Computed values

## WMoSe₄ [P6̄m2], (0001) biaxial strain, ε = +2%
r2SCAN+D3(BJ) results
directionally averaged hole effective mass (harmonic mean): 0.766 m_0
strain energy: 11.79 meV atom⁻¹
mean in-plane normal stress in the tension-positive convention: 4.471 GPa

## InGa₃AlN₅ [R3m]
r2SCAN+rVV10 results
directionally averaged hole effective mass (harmonic mean): 0.578 m_0

## Cu₂GaAlO₄ [P3̄m1]
r²SCAN results
remark: doubtful
directionally averaged hole effective mass (harmonic mean): 4.034 m_0

## Na2CuP [Cmcm], +1.2% uniaxial strain along [100]
BLYP+D3 results
directionally averaged hole effective mass (harmonic mean): 0.620 m_0

## YSc₂InN₄ [R3̄m], uniaxially strained by -3.6% along [0001], zero transverse strain
r²SCAN results
directionally averaged hole effective mass (harmonic mean): 0.606 m_0

## CaCN₂ (calcium cyanamide) [R3̄m], uniaxially strained by +2.4% along [112̄0], zero transverse strain
GGA-PBE results
directionally averaged hole effective mass (harmonic mean): 0.895 m_0
strain energy: 2.234 meV atom⁻¹
uniaxial normal stress (compression negative): 2.194 GPa

## Si₅GeN₈ [Cc]
AM05 results
directionally averaged hole effective mass (harmonic mean): 1.420 m_0

## TiSi2O6 [C222], on the lattice of Si2GeO6
r²SCAN results
directionally averaged hole effective mass (harmonic mean): 2.013 m_0

## BaCaAsI [Pmm2]
GGA-PBEsol results
remark: doubtful
directionally averaged hole effective mass (harmonic mean): 1.153 m_0

## CdSn₂GeO₄ [Cm]
r²SCAN results
remark: doubtful
directionally averaged hole effective mass (harmonic mean): 1.659 m_0

## GeSi3O8 [C2/m], -0.5% biaxial strain in the (100) plane
GGA-PBEsol results
directionally averaged hole effective mass (harmonic mean): 1.253 m_0
strain energy: 0.780 meV atom⁻¹
mean in-plane normal stress in the tension-positive convention: -2.557 GPa

## PbCd₅S₂Se₄ [Cm], +1.5% uniaxial strain parallel to [010]
r²SCAN results
remark: doubtful
directionally averaged hole effective mass (harmonic mean): 0.930 m_0

## Li₄AgBr₅ [I4/mmm], P = 0.5 GPa
optB88-vdW results
directionally averaged hole effective mass (harmonic mean): 0.521 m_0

## YGa₅N₆ [P3̄m1]
GGA-PBEsol results
remark: doubtful
directionally averaged hole effective mass (harmonic mean): 0.987 m_0

## trigonal tellurium, (0001) biaxial strain, ε = +1%
r²SCAN results
directionally averaged hole effective mass (harmonic mean): 0.337 m_0
experimental value: unstrained Te (P3121): hole mass 0.19 m_e (density-of-states)

## SrSeO₄ (strontium selenate) [F4̄3m], at the lattice parameters of BaSeO₄
GGA-PBE results
remark: doubtful
directionally averaged hole effective mass (harmonic mean): 2.140 m_0

## ZrPtS4 [P2/m], -1.5% uniaxial strain along [010]
PBE+D3(BJ) results
directionally averaged hole effective mass (harmonic mean): 0.535 m_0
strain energy: 2.181 meV atom⁻¹
uniaxial normal stress (compression negative): -2.259 GPa

## antifluorite magnesium germanide, P = 3 GPa
r²SCAN results
directionally averaged hole effective mass (harmonic mean): 0.217 m_0
temperature of fusion (T_fus): 1515 K
experimental value: Mg2Ge (Fm-3m) at ambient pressure: hole mass 0.31 m_e (quoted in a review), melting point 1390 K (handbook value)

## soda niter (sodium nitrate), P = 6 GPa
r²SCAN results
remark: doubtful
directionally averaged hole effective mass (harmonic mean): 6.320 m_0

## HfZr₂TiO₈ [Pm], (001) biaxial strain, ε = +1.5%
GGA-PBEsol results
directionally averaged hole effective mass (harmonic mean): 2.622 m_0
strain energy: 2.620 meV atom⁻¹
mean in-plane normal stress in the tension-positive convention: 1.474 GPa

## Ga₃PAs₂ [Pmm2], biaxially strained by +3% in the (100) plane, cell otherwise fixed
GGA-PBEsol results
remark: doubtful: the gap is so narrow that the bands may be inverted
directionally averaged hole effective mass (harmonic mean): 0.056 m_0

## Al2SiO5 [Pnnm], +3% uniaxial strain along [001]
GGA-PBEsol results
directionally averaged hole effective mass (harmonic mean): 3.073 m_0
strain energy: 7.742 meV atom⁻¹
uniaxial normal stress (compression negative): 7.774 GPa

## LiBiTeO₆ [Imma], (001) biaxial strain, ε = +1%
r²SCAN results
directionally averaged hole effective mass (harmonic mean): 2.974 m_0
strain energy: 1.825 meV atom⁻¹
mean in-plane normal stress in the tension-positive convention: 1.870 GPa

## Si₂GeO₆ [C222], (100) biaxial strain, ε = -1%
PBE+D3(BJ) results
remark: doubtful
directionally averaged hole effective mass (harmonic mean): 2.774 m_0